{"compound": "GaSc3O6", "space_group": "No. 148", "system": "neutral scandium antisite on the gallium site, 40-atom cell", "method": "LDA", "theoretical widest gap in the density of states around EF [eV]": 4.063, "theoretical energy gap between occupied and unoccupied states [eV]": 4.063}
{"compound": "GeSi7", "space_group": "No. 160", "system": "neutral lithium interstitial, 32-atom cell", "method": "GFN1-xTB (tight binding)", "theoretical widest gap in the density of states around EF [eV]": 0.432, "theoretical energy gap between occupied and unoccupied states [eV]": 0.000}
{"compound": "MoSSe", "system": "phosphorus substitutional on sulfur in a sheet, under +1% of biaxial strain in its plane, 1 in 12", "method": "GGA-PBEsol", "theoretical widest gap in the density of states around EF [eV]": 1.171, "theoretical energy gap between occupied and unoccupied states [eV]": 0.207}
{"compound": "Zn5S3Se2", "space_group": "No. 119", "system": "bismuth substitutional on zinc (next to 4 S), 1 in 25", "method": "r2SCANh+D4", "theoretical widest gap in the density of states around EF [eV]": 1.711, "theoretical energy gap between occupied and unoccupied states [eV]": 0.856, "total spin moment per cell [Bohr magnetons]": 1, "largest atomic spin magnetic moment [Bohr magnetons]": 0.214}
{"compound": "ZrTi3O8", "space_group": "C222", "method": "LDA", "theoretical widest gap in the density of states around EF [eV]": 2.127, "theoretical energy gap between occupied and unoccupied states [eV]": 2.127}
{"compound": "Hf3S5Se", "system": "As substituting for S (site 1 of 2) in a sheet, 20% As", "method": "HSE", "theoretical widest gap in the density of states around EF [eV]": 0.985, "theoretical energy gap between occupied and unoccupied states [eV]": 0.000}
{"compound": "GeCSi10", "space_group": "P1", "system": "neutral Si interstitial, 48-atom cell", "method": "PBE0", "theoretical widest gap in the density of states around EF [eV]": 1.656, "theoretical energy gap between occupied and unoccupied states [eV]": 1.656}
{"compound": "ScGe2SbTe5", "space_group": "P3m1", "method": "LDA", "theoretical widest gap in the density of states around EF [eV]": 0.408, "theoretical energy gap between occupied and unoccupied states [eV]": 0.408}
{"compound": "InGa3TeSe3", "space_group": "No. 156", "method": "HSE", "theoretical widest gap in the density of states around EF [eV]": 0.584, "theoretical energy gap between occupied and unoccupied states [eV]": 0.584}
{"compound": "GaAl2N3", "space_group": "P3m1", "system": "neutral N vacancy (next to 4 Al), 24-atom cell", "method": "WC", "remark": "doubtful: the moment doesn't fit the electron count, so bands are partly filled on this k-mesh", "theoretical widest gap in the density of states around EF [eV]": 1.903, "theoretical energy gap between occupied and unoccupied states [eV]": 0.000, "lab value": "GaAl2N3 (alloy, P63mc): band gap = 4.87 eV (film, optical transmittance and reflectance)"}
{"compound": "ScAlN2", "space_group": "No. 31", "system": "neutral scandium vacancy, 32-atom cell", "method": "GGA-PBE", "theoretical widest gap in the density of states around EF [eV]": 2.017, "theoretical energy gap between occupied and unoccupied states [eV]": 0.000}
{"compound": "WMoSeTe3", "space_group": "No. 156", "method": "GGA-PBE", "theoretical widest gap in the density of states around EF [eV]": 0.647, "theoretical energy gap between occupied and unoccupied states [eV]": 0.647}